Computed values

At the LDA level, rock-salt ZnS in Fm-3m shows an atomic volume of 15.3 Å3/atom. In the lab, ZnS (10-layer polytype, P63mc) shows a volume of 19.76 Å³/atom (diffraction).

According to GGA-PBEsol, Ga2InScO6 in R3, no. 146 (-2% [1-100] uniaxial strain) has an atomic volume of 10.8 Å3/atom.

According to LDA, simple cubic germanium has an atomic volume of 18.5 Å3/atom. Experiment gives Ge (Fd-3m) a volume of 22.64 Å³/atom (298 K, diffraction).

According to PBE+U, Co2K2O3F2 in Cm, no. 8 has an atomic volume of 17.3 Å3/atom.

According to LDA, SnZnNa2O4 in P1, no. 1 has an atomic volume of 11.0 Å3/atom.

According to PET-OMat-S (machine-learned potential), CdCu2 in P6_3/mmc, no. 194 (+1% [11-20] uniaxial strain) has an atomic volume of 14.9 Å3/atom.

According to GGA-PBE, B1 yttrium phosphide has an atomic volume of 22.8 Å3/atom. Measurements on YP (Fm-3m) find a volume of 22.57 Å³/atom (diffraction).

According to GGA-PBE, Cd8S4Se3Te in Pm (-1% uniaxial strain along [001]) has an atomic volume of 28.4 Å3/atom.

According to GGA-PBEsol, ordered Sn0.5Ge0.25Si0.25 in Pmm2, no. 25 (-0.75% (001) biaxial strain) has an atomic volume of 27.4 Å3/atom.

At the r²SCAN level, tetragonal silver gallium sulfide shows an atomic volume of 21.5 Å3/atom. Measurements on it find a volume of 21.15 Å³/atom (diffraction).

At the LDA level, SiC in P63/mmc shows an atomic volume of 14.1 Å3/atom. In the lab, SiC (R3m) shows a volume of 10.35 Å³/atom (diffraction).

At the GGA-PBEsol level, AuNiY2Mg in Cmmm, no. 65 shows an atomic volume of 21.2 Å3/atom.

According to GGA-PBEsol, In2Zr3Sr3C2 in P-4m2, no. 115 has an atomic volume of 23.1 Å3/atom.

At the LAK level, SnGeSi2O8 in Cmm2, no. 35 (-2% (001) biaxial strain) shows an atomic volume of 9.0 Å3/atom.

At the GGA-PBEsol level, cubic VSrO3 shows an atomic volume of 11.1 Å3/atom. Experimentally, VSrO3 (Pm-3m) has a volume of 11.35 Å³/atom (diffraction).

At the AM05 level, NbVC in P3m1, no. 156 shows an atomic volume of 12.2 Å3/atom.

At the r²SCAN level, Al10Co3PtRh in Pm, no. 6 shows an atomic volume of 15.6 Å3/atom.

According to PET-OMat-S (machine-learned potential), In3GaAl2N6 in P3m1 (+2.4% biaxial strain in the (11-20) plane) has an atomic volume of 13.9 Å3/atom.

At the r2SCAN+D3(BJ) level, GaBNP in P-6m2, no. 187 shows an atomic volume of 15.8 Å3/atom.

At the GGA-PBE level, AlGaLa2O6 in P4/mmm, no. 123 shows an atomic volume of 11.5 Å3/atom.

At the r²SCAN level, ZrSiCSn in Pmm2 shows an atomic volume of 18.6 Å3/atom.

At the PBE+D3 level, GaInSSe in R3m, no. 160 (+1.6% (0001) biaxial strain) shows an atomic volume of 26.5 Å3/atom.

According to GGA-PBE, MgCo6Ga6 in P6/mmm has an atomic volume of 13.4 Å3/atom.

At the GGA-PBEsol level, Sn7Cu3Ni4 in P3m1, no. 156 shows an atomic volume of 19.4 Å3/atom.